Calculated properties

Formula, Symmetry, Case, Method, Remark, Result, lab value
Ca2HfS4, Pbam, -, LDA, -, mean electron mass 0.53 electron masses, -
CaAg2SnSe4, I-42m, on the lattice of CaAg2SnS4, mBJ, -, mean electron mass 0.35 electron masses, -
Ca2ZrPt7P3, I-4m2, -, r²SCAN+SOC, -, energy of formation -1.09 eV per atom, -
LaPd3B, Pm-3m, -, GGA-PBEsol, doubtful, density 9.478 g/cm³; mean distance to the nearest neighbour 2.354 Å; lattice constant a 4.347 Å; mean distance from the La site to its 12 nearest neighbours 3.074 Å, a = 4.229 Å (diffraction)
MgCdY6Sn4, P4/mmm, -, r²SCAN, -, density of states within about 0.4 eV of the Fermi level 0.736 states/eV per atom, -
La4CoAg2, C2/m, at 8 GPa, PET-OMat-S (machine-learned potential), -, volume 23.8 Å³ per atom, -
PAt3, R-3, -, r²SCAN+D3(BJ), -, volume 41.0 Å³ per atom, -
WAlSe4, Cmmm, -, BEEF-vdW, -, density of states within about 0.2 eV of the Fermi level 0.727 states/eV per atom, -
Lu3CP, Cmcm, on the lattice of Sc3CP, r²SCAN-L, -, density of states within about 0.2 eV of the Fermi level 0.647 states/eV per atom, -
scandium disilicide, Cmcm, +4.5% shear strain between [010] and [100], r²SCAN, -, mean distance to the nearest neighbour 2.557 Å; shortest distance from Sc to its first shell of neighbours 2.714 Å; longest distance from Sc to its first shell of neighbours 2.987 Å, -
BiY2FeO6, R3, -, HSE, not the ground state, bulk modulus 141 GPa, -
In3AlGa2P3Sb3, P31m, -, TASK, -, mean electron mass 0.13 electron masses, -
GaAl4SbAs4, Imm2, -, r²SCAN, -, density 4.140 g/cm³; mean distance to the nearest neighbour 2.477 Å; lattice constant a 4.081 Å; lattice constant b 20.42 Å; lattice constant c 5.767 Å; mean distance from the Sb site to its 4 nearest neighbours 2.620 Å, -
Ti2SiGeO8, Pmma, -, GGA-PBEsol, -, energy of formation -2.63 eV per atom, -
C6Br6, P21/c, -, r²SCAN+D3(BJ), -, bulk modulus 12 GPa, bulk modulus 9.1 GPa (experimental value quoted from Vaidya and Kennedy 1971)
In2GaTeSe2, Cm, -3% uniaxial strain along [100], HSE06+D3, -, volume 30.0 Å³ per atom, -